According to r2SCAN+rVV10, Ta₄Nb₄As₃P₅ (space group Pm, monoclinic) (uniaxially strained by +1.6% along [100], zero transverse strain) has a mean density of states in a window of roughly ±0.4 eV centred on E_F of 0.208 states/eV per atom.
According to DFT (PBEsol), ScGa₂Y₃N₆ (space group C2/m, monoclinic) has a cell volume per atom of 12.2 Å^3/atom.
According to DFT (PBEsol), spinel HgAl₂S₄ has a cell volume per atom of 19.4 Å^3/atom. Experimentally, HgAl2S4 (I-4) has a volume of 22.07 Å³/atom (diffraction).
According to DFT (PBEsol), NaCl-type CdS has a longitudinal wave speed c_L in a polycrystal of 4.878 km/s, a polycrystalline transverse sound velocity of 2.654 km/s and a Θ_D (elastic) of 325.5 K. In experiments on CdS (P63mc), the longitudinal speed of sound is 4.5 km/s (single crystal, 300 K, piezoelectrically active mode) and the transverse speed of sound is 1.8 km/s (300 K). In experiments on CdS (wurtzite, P63mc), the Debye temperature is 219 K (0 K).
According to DFT-LDA, MgScSe₂I (space group I4̄m2, tetragonal) has a cell volume per atom of 28.0 Å^3/atom.
At the DFT (PBE) level, Ti₂Nb₃VN₆ (space group Cm, monoclinic) (-3% biaxial strain parallel to (001)) shows a mean density of states in a window of roughly ±0.4 eV centred on E_F of 0.436 states/eV per atom, a strain energy of 34.83 meV per atom and a mean in-plane stress σ_∥ (positive = tensile) of -18.41 GPa.
According to DFT (PBEsol), ScInGa2O6 (space group P-3m1) has a formation energy of -2.27 eV per atom.
At the PET-MAD-S 1.6 (machine-learned potential) level, GeSi2C2 (space group R3m) (+1.6% biaxial strain in the (0001) plane) shows a strain energy of 6.522 meV per atom and a mean in-plane stress σ_∥ (positive = tensile) of 5.183 GPa.
At the DFT (r2SCAN) level, K₄SnS₄ (space group P4̄3m, cubic) shows a computed band gap E_g of 2.37 eV.
At the DFT (PBE) level, Zn₃Se₂Te (space group Imm2, orthorhombic) shows a formation energy of -0.62 eV per atom.
At the PBE0@PBE level, Sn₂GeSiO₈ (space group Cmm2, orthorhombic) shows a computed lowest direct bandgap of 3.651 eV.
According to DFT (r2SCAN), ScBa₂Cu₃O₇ (space group Pmmm, orthorhombic) (pressure: 2 GPa) has a cell volume per atom of 12.6 Å^3/atom.